- Mg3Hg4Se7 (space group R3m): PET-MAD-S 1.6 (machine-learned potential) (remark: without LO-TO splitting) ω_max(Γ) 317 cm-1
- Y3FeGa5 (space group P-62m, no. 189): LDA (remark: doubtful) heat of formation -0.63 eV per atom
- CrPt6Cu (space group Fm-3m), at 2 GPa: r2SCAN density of states within about 0.2 eV of the Fermi energy 1.134 states/eV per atom, spin polarisation near the Fermi level 10.94 %, largest on-site spin moment 2.911 μB
- Ag3Pd3InSb (space group Imm2, no. 44), +2.4% biaxial strain in the (010) plane: HSE06 density of states within about 0.2 eV of the Fermi energy 0.294 states/eV per atom, E_strain 9.290 meV/atom, average in-plane stress (σxx + σyy)/2 (tensile > 0) 3.355 GPa
- HfPd2In (space group P4/mmm, no. 123), +1.5% uniaxial strain along [100]: PET-OMat-S (machine-learned potential) E_strain 0.853 meV/atom, uniaxial stress (tension positive) 0.947 GPa
- B1 GaN, +1.5% biaxial strain in the (110) plane: N12 volume per atom 9.4 A^3/atom [experiment: unstrained GaN (P63mc): volume 11.52 Å³/atom (diffraction)]
- SrMg4O5 (space group C2/m, no. 12): MACE-MPA-0 (machine-learned potential) heat of formation -2.71 eV per atom
- Ti4CuTe8 (space group F-43m, no. 216): r2SCAN volume per atom 27.2 A^3/atom
- LiAg2BiCl6 (space group R3, no. 146): CAM-B3LYP calculated direct band gap 7.337 eV
- C5H4N2Se2 (space group P21/m): r²SCAN+D3(BJ) density 2.709 g/cm³, ⟨dNN⟩ 1.259 angstrom, length of lattice vector a 6.808 angstrom, b 5.627 angstrom, lattice parameter c 8.200 angstrom, β (conventional cell) 102.7 deg
- TiNi2Al5 (space group P2/m, no. 10): HSE06 (remark: without LO-TO splitting) ω_max(Γ) 439 cm-1
- NiGaSe2 (space group P-4m2, no. 115): r2SCAN density of states within about 0.2 eV of the Fermi energy 0.677 states/eV per atom, mean Fermi velocity ⟨vF⟩ 2.894 10⁵ m/s
- Ruddlesden-Popper Sr2SnO4 (space group I4/mmm, no. 139), -3% uniaxial strain along [110], other dimensions held: rigid-ion Morse (force field) E_strain 9.039 meV/atom, uniaxial stress (tension positive) -6.688 GPa
- Sc4Bi2SeS (space group I-4m2, no. 119): SevenNet-0 (machine-learned potential) volume per atom 23.9 A^3/atom
- MnNi5Al4 (space group P4/mmm, no. 123): PBEsol+SOC net magnetization 0.42 μ_B/atom
- Ba4Ge3O10 (space group I4/mmm, no. 139): rigid-ion Morse (force field) bulk modulus K 146 GPa